Ta5Nb4 [I4/mmm] by PBEsol+DMFT → theoretical band gap 0.00 eV
CSi5 [P3m1] by PET-OMat-S (machine-learned potential) → formation energy 0.25 eV/atom
cubic strontium zirconate [Pm-3m] by r2SCAN → density 5.268 g/cm³, mean distance to the nearest neighbour 2.247 Å, lattice constant a 4.150 Å, mean distance from the Zr site to its 6 nearest neighbours 2.075 Å; vs measured: density 5.48 g/cm³ (cubic perovskite, pycnometry), a = 4.154 Å (cubic perovskite)
SrCu2O3 [Pmmn], -3% uniaxial strain along [001] by BLYP → density of states within about 0.4 eV of the Fermi level 0.340 states/eV per atom, energy relative to the unstrained cell 3.940 meV/atom, uniaxial stress, positive in tension -3.000 GPa
Tl4MoS4 [P-43m] by AM05 (remark: doubtful) → net magnetic moment 0.00 μB/atom
Zr2Mo2C3 [R-3m] by PBEsol+DMFT → largest lasting moment of a d shell in the paramagnet 0.062 μB, largest instantaneous moment of a d shell 1.737 μB, mass enhancement of the quasiparticles 1.045
ScBiGa2O6 [P-3] by r2SCAN → density 6.731 g/cm³, mean distance to the nearest neighbour 1.997 Å, lattice constant a 5.930 Å, lattice constant c 11.89 Å, mean distance from the Bi site to its first shell of neighbours 2.402 Å
C16H28AgN2O2 [C2/c] by CAM-B3LYP (remark: doubtful: the cells may be in different spin or electronic states, so their differences needn't come from the stated change) → theoretical band gap 1.79 eV
Ta2V3W [R-3m], +2% biaxial strain in the (11-20) plane by r2SCAN → lattice constant a 5.125 Å, lattice constant c 12.76 Å, density 12.24 g/cm³, mean distance to the nearest neighbour 2.669 Å, shortest distance from Ta to its first shell of neighbours 2.951 Å, longest distance from Ta to its first shell of neighbours 3.179 Å
CoPt3 [P4/nmm] by SevenNet-0 (machine-learned potential) → formation energy 0.02 eV/atom
Ta3Sn [Pm-3n], -1% biaxial strain in the (110) plane by r2SCAN → volume 18.5 Å³/atom; vs measured: unstrained Ta3Sn (Pm-3n): volume 18.36 Å³/atom (diffraction)
Cr2Ru [Fd-3m], at 1.5 GPa by SCAN → density of states within about 0.2 eV of the Fermi level 0.725 states/eV per atom
AgCu [P4/mmm], -2% uniaxial strain along [100] by AM05 (remark: doubtful: the k-mesh, or the interpolation on it, may be too coarse) → density of states within about 0.2 eV of the Fermi level 0.290 states/eV per atom
tetragonal SiS2 [I-42d], at 6 GPa by rSCAN → volume 19.1 Å³/atom; vs measured: SiS2 (I-42d) at ambient pressure: volume 21.34 Å³/atom (diffraction)
CdPbSSe [R3m] by PBEsol → density 7.487 g/cm³, mean distance to the nearest neighbour 2.815 Å, lattice constant a 4.076 Å, lattice constant c 19.92 Å, mean distance from the Cd site to its 6 nearest neighbours 2.784 Å
Mn5Si2Al [I4/mmm] by rVV10 → density of states within about 0.2 eV of the Fermi level 0.862 states/eV per atom, spin polarisation near the Fermi level -41.46 %, shear modulus (Hill average) 94.54 GPa, Young's modulus (Hill average) 246.0 GPa, elastic constant C11 369.6 GPa, elastic constant C12 55.42 GPa
2H-SnS2 [P-3m1] by r²SCAN+D3(BJ) → theoretical smallest direct gap 2.247 eV; vs measured: smallest direct gap 2.88 eV (CdI2 type, single crystal, forbidden direct transitions, optical absorption)
ordered Zr0.5Ti0.5Pd [P4/mmm], -0.5% biaxial strain in the (001) plane by PBEsol → theoretical band gap 0.00 eV
Mg3TiRh4 [P4/mmm], +1.2% uniaxial strain along [001] by r2SCAN → volume 14.7 Å³/atom
C7Br9N [Fdd2] by vdW-DF-cx (remark: doubtful: it includes the strain energy of another functional's geometry) → formation energy 0.04 eV/atom
Zr3O [P6322], +3% biaxial strain in the (11-20) plane, other dimensions held by PET-MAD-S 1.6 (machine-learned potential) → energy relative to the unstrained cell 27.65 meV/atom, mean in-plane stress, positive in tension 7.770 GPa
Zr8Au2GaPd [P422] by PET-OMat-S (machine-learned potential) → lowest optical phonon at the zone centre (negative if imaginary) 66.25 cm⁻¹
Mg2ZnO3 [P-3m1] by SevenNet-l3i5 (machine-learned potential) → volume 9.8 Å³/atom
Nd2Cu2Cd [Immm] by PBEsol → density 8.144 g/cm³, mean distance to the nearest neighbour 2.724 Å, lattice constant a 4.443 Å, lattice constant b 5.797 Å, lattice constant c 8.360 Å, mean distance from the Nd site to its 15 nearest neighbours 3.328 Å